{"formula": "NaCaB5O6(OH)6·5H2O", "sg": "P-1", "xc": "PBE+D3", "incompressibility [GPa]": 40}
{"formula": "hexagonal ReB2", "sg": "P6_3/mmc, no. 194", "xc": "r2SCAN+D3", "formation energy from the elements [eV per atom]": -0.47}
{"formula": "Cu2SnS3", "sg": "Cc, no. 9", "xc": "RPBE", "volume per atom [Å^3/atom]": 21.4, "experiment": "volume = 20.11 Å³/atom (diffraction)"}
{"formula": "Ba2TbNbO6", "sg": "I4/m, no. 87", "xc": "GGA-PBE", "low-frequency dielectric constant": 55.5, "experiment": "Ba(Tb0.5Nb0.5)O3 (alloy): static permittivity = 39 (ceramic, microwave frequency)"}
{"formula": "eulytite (Bi4Si3O12)", "xc": "r2SCANh", "cell parameter a [Å]": 10.297, "experiment": "a = 10.27 Å (eulytite)"}
{"formula": "1T-SnS2", "xc": "HSEsol", "volume per atom [Å^3/atom]": 23.7}
{"formula": "CsCuS6", "sg": "P-1", "xc": "GGA-PBE", "remark": "it relaxed far from the starting structure", "cell parameter a [Å]": 7.625, "b [Å]": 11.422, "cell parameter along the c axis [Å]": 11.409, "unit cell angle ∠(b, c) [°]": 75.23, "β [°]": 83.11, "γ [°]": 77.19}
{"formula": "rutile TiO2", "xc": "HSE", "polycrystalline shear modulus G [GPa]": 127, "tensile modulus (isotropic) [GPa]": 324, "ν (polycrystalline)": 0.276, "elastic modulus C11 [GPa]": 302, "elastic modulus C12 [GPa]": 195, "elastic modulus C13 [GPa]": 172, "experiment": "shear modulus = 113.1 GPa (rutile), Young's modulus = 293 GPa (rutile, isotropic average), Poisson's ratio = 0.278 (rutile), C11 = 271.4 GPa (rutile, single crystal, 298 K, adiabatic), C12 = 175 GPa (single crystal, 300 K), C13 = 149 GPa (rutile, single crystal, 293 K)"}
{"formula": "Lu", "sg": "P63/mmc", "xc": "r2SCAN+D3", "polycrystalline shear modulus G [GPa]": 37.3, "tensile modulus (isotropic) [GPa]": 89.5, "ν (polycrystalline)": 0.198, "elastic modulus C11 [GPa]": 102, "elastic modulus C12 [GPa]": 34.4, "elastic modulus C13 [GPa]": 17.4, "experiment": "shear modulus = 27.2 GPa (hcp), Young's modulus = 68.6 GPa (hcp, 300 K), Poisson's ratio = 0.261 (298 K), C11 = 86.2 GPa (single crystal), C12 = 32 GPa (single crystal, ultrasonic), C13 = 28 GPa (single crystal, ultrasonic)"}
{"formula": "Na2In2SiS6", "sg": "Cc, no. 9", "xc": "vdW-DF3-opt2", "calculated minimum vertical gap between the valence and conduction bands [eV]": 2.16, "experiment": "band gap = 3.27 eV (monoclinic)"}
{"formula": "rutile SnO2", "xc": "BLYP", "polycrystalline shear modulus G [GPa]": 81.6, "tensile modulus (isotropic) [GPa]": 208, "ν (polycrystalline)": 0.276, "elastic modulus C11 [GPa]": 194, "elastic modulus C12 [GPa]": 122, "elastic modulus C13 [GPa]": 113, "experiment": "shear modulus = 101.8 GPa (single crystal, average of measured elastic constants), Young's modulus = 233 GPa, Poisson's ratio = 0.29 (single crystal, Voigt-Reuss-Hill average of ultrasonic elastic constants), C11 = 261.7 GPa (single crystal), C12 = 177.2 GPa (cassiterite (rutile structure), 298 K), C13 = 156 GPa (single crystal, ultrasonic pulse superposition)"}
{"formula": "Cr5B3", "sg": "I4/mcm", "xc": "AM05", "formation energy from the elements [eV per atom]": -0.48, "experiment": "formation enthalpy = -248.9 kJ/mol (tetragonal, 298 K)"}